Crystal  Space group  System  Functional  Remark  Result  lab value
AgLa2Sb4Zn  P-4m2, no. 115  -2% biaxial strain in the (001) plane  PET-OMAD-S (machine-learned potential)  -  strain energy 6.609 meV atom⁻¹; direction-averaged in-plane stress σ_ip (positive for tension) -2.107 GPa  -
HfN3Zr2  P-3m1, no. 164  -  TPSS  -  electronic DOS in a window of about ±0.2 eV centered on the Fermi energy 0.308 states/eV per atom  -
hafnium(IV) telluride (HfTe2)  P-3m1, no. 164  -  r²SCAN+rVV10  without LO-TO splitting  top zone-centre optical mode 181 cm^-1  -
CrO3RbTl2  Pnma, no. 62  -  DFT (r2SCAN)  -  max. atomic spin moment m_s 2.780 Bohr magnetons  -
inverse spinel Mg2SnO4  Imma  -  DFT-PBE  -  distance from oxygen to the furthest atom in its first coordination sphere 2.141 Å  -
open-framework elemental silicon (Si24)  -  -  DFT (LDA)  -  v_L (polycrystal) 8.118 km s⁻¹; transverse elastic wave velocity in the polycrystal 4.611 km s⁻¹; elastic-constant Debye temperature T_D 548.9 K  Si (Fd-3m): longitudinal speed of sound = 9.1 km/s, transverse speed of sound = 5.5 km/s, Debye temperature = 645 K (single crystal, 280 K)
ilmenite silver bismuthate  -  -  DFT-PBE  -  density 7.910 g/cm3; mean nearest-neighbor separation 2.199 Å; lattice parameter a 5.766 Å; length of lattice vector c 15.96 Å; mean bond length between the Ag site and its 6 nearest neighbours 2.497 Å  density = 8.18 g/cm³ (ilmenite-type, 296 K, from unit cell, neutron powder diffraction), a = 5.641, c = 16.118 Å (neutron powder diffraction)
WVSeTe3  P3m1  -  rev-vdW-DF2  -  mean atomic volume 24.0 Å³ per atom  -